At the optB86b-vdW level, NaMgAs (P4/nmm, tetragonal) ((001) in-plane biaxial strain of -1.5%) shows a V/N of 22.4 A^3/atom. Experimentally, unstrained NaMgAs (P4/nmm) has a volume of 23.18 Å³/atom (diffraction). According to PBEsol, BaSr2Ti3O9 (P-3m1, trigonal) ((0001) in-plane biaxial strain of +1.5%) has a perpendicular strain ε_⊥ along the (0001) normal of -0.890 %. According to PBEsol, α-cristobalite SiO2 (P4_12_12, tetragonal) ((100) in-plane biaxial strain of -1%) has an elastic strain energy of 0.726 meV per atom and an average in-plane stress (tensile positive) of -0.383 GPa. At the PET-OMat-S (machine-learned potential) level, LiZnAsO4 (I-4, tetragonal) shows a lowest q = 0 optical phonon frequency ν_opt (minus sign if imaginary) of 157.7 1/cm. According to PBE, ilmenite-type MnSnO3 ((0001) in-plane biaxial strain of +1.5%) has a V/N of 12.6 A^3/atom. In experiments on unstrained MnSnO3 (R-3), the volume is 12.02 Å³/atom (diffraction). At the PBE level, In4S5Se (C2) (+0.8% biaxial strain in the (010) plane) shows a longest Se–X distance (X = first-shell neighbor) of 2.790 Å and a perpendicular strain ε_⊥ along the (010) normal of -0.805 %. According to LDA, ordered Mo0.5W0.5O3 (P4mm, tetragonal) (remark: doubtful: the gap is so narrow that the bands may be crossed or inverted) has a theoretical electronic band gap of 0.12 eV. According to PBEsol, RbCuScN2 (P-4m2, tetragonal) (+2% [100] uniaxial strain) has a V/N of 18.3 A^3/atom. At the LDA (VWN) level, SnSrTi2O6 (P4/mmm, tetragonal) (remark: doubtful) shows an orientationally averaged effective hole mass (harmonic average) of 0.842 m₀. According to LDA, Hf2S2SeTe (P3m1, trigonal) has a V/N of 22.6 A^3/atom. According to SCAN, CoNi4Si10 (I4/m, tetragonal) (pressure: 5 GPa) has a theoretical electronic band gap of 0.00 eV. At the PBE level, Hg6SeS2Te3 (P31m, trigonal) shows a ΔE_f of -0.12 eV per atom. According to LDA, MgCd2ZnTe4 (Cm, monoclinic) (-1% [001] uniaxial strain) has an orientationally averaged effective hole mass (harmonic average) of 0.193 m₀. At the PBEsol level, SnZrO3 (Pm-3m, cubic) (relaxed from Pmmm) shows a ΔE_f of -2.39 eV per atom. According to r²SCAN, NiAuAg6In4 (Cm, monoclinic) ((010) in-plane biaxial strain of +2%) has a longest In–X distance (X = first-shell neighbor) of 3.348 Å and a perpendicular strain ε_⊥ along the (010) normal of -2.062 %. At the Stillinger-Weber (force field) level, ordered Hg0.75Zn0.25Se (P3m1, trigonal) (remark: without LO-TO splitting) shows a highest phonon wavenumber at q = 0 (without LO–TO splitting) of 311 1/cm. At the LDA level, cubic perovskite CsCdF3 (Pm-3m) (+3% biaxial strain in the (111) plane, other dimensions held) shows an elastic strain energy of 14.84 meV per atom and an average in-plane stress (tensile positive) of 4.370 GPa. At the r2SCAN+rVV10 level, TiSn3S8 (Pm, monoclinic) (remark: doubtful: the gap is so narrow that the bands may be crossed or inverted) shows a theoretical direct gap E_g,dir of 0.694 eV. At the PBEsol level, ScYAl2O6 (P-3m1, trigonal) ((11-20) in-plane biaxial strain of +0.8%) shows an electron effective mass of 0.42 m₀. According to r²SCAN, Cs2NaScCl6 (P4/mmm, tetragonal) (pressure: 8 GPa) (remark: doubtful) has an orientationally averaged effective hole mass (harmonic average) of 1.995 m₀. At the PBEsol level, Ba2PbNb3O9 (P4/mmm, tetragonal) shows a ΔE_f of -2.66 eV per atom. At the r²SCAN level, ZnGeTi2O6 (R3, rhombohedral) ((0001) in-plane biaxial strain of -1%) shows an orientationally averaged effective hole mass (harmonic average) of 4.062 m₀, an elastic strain energy of 1.375 meV per atom and an average in-plane stress (tensile positive) of -2.030 GPa. At the LDA level, In4GaNAs4 (I4mm, tetragonal) shows a lowest q = 0 optical phonon frequency ν_opt (minus sign if imaginary) of -218.9 1/cm. According to PBEsol, LaIrGe3 (I4mm, tetragonal) has a ρ_0λ along c of 17.75 10⁻¹⁶ Ω m². According to PBEsol, BaSrZr2O6 (Amm2, orthorhombic) ((100) in-plane biaxial strain of -1.5%) (remark: doubtful) has an orientationally averaged effective hole mass (harmonic average) of 1.234 m₀. At the r²SCAN level, ScNbO4 (Pmn2_1, orthorhombic) (-3% [001] uniaxial strain) shows a theoretical direct gap E_g,dir of 2.812 eV. In experiments on ScNbO4 (P2/c), the optical gap is 4.8 eV (from a fit with excitons, not a Tauc plot, at room temperature, by diffuse reflectance, on a powder). At the PBE level, double perovskite Ba2FeMoO6 (Fm-3m) (at 3 GPa) shows a lattice parameter a of 8.075 Å, a volumetric mass density of 6.591 g/cm3, an average nearest-neighbor distance of 2.147 Å, a shortest O–X distance (X in the first shell) of 1.953 Å, a longest O–X distance (X = first-shell neighbor) of 2.084 Å and a relative volume variation of -2.062 %. Measurements on Ba2FeMoO6 (Fm-3m) at ambient pressure find a = 8.069 Å (synchrotron diffraction). According to WC, rutile-type IrO2 has a V/N of 10.6 A^3/atom. As measured, it has a volume of 10.68 Å³/atom (diffraction). According to r²SCAN, K6SbPTe8 (Amm2, orthorhombic) has an orientationally averaged effective hole mass (harmonic average) of 1.046 m₀. According to PBE, Cr8Co4P11As (Pm) has a magnetization M of 0.26 μB/atom. According to PBE, TiAl (R-3m, rhombohedral) has an electronic density of states near the Fermi level (within about 0.2 eV) of 1.126 states/eV per atom and an average Fermi velocity of 2.854 10⁵ m/s. At the PET-OMAD-S+D3(BJ) (machine-learned potential) level, Ir2ZnB2 (I4/mmm, tetragonal) ((001) plane strained biaxially by -3.6%, remaining dimensions unchanged) shows a lowest q = 0 optical phonon frequency ν_opt (minus sign if imaginary) of 146.7 1/cm.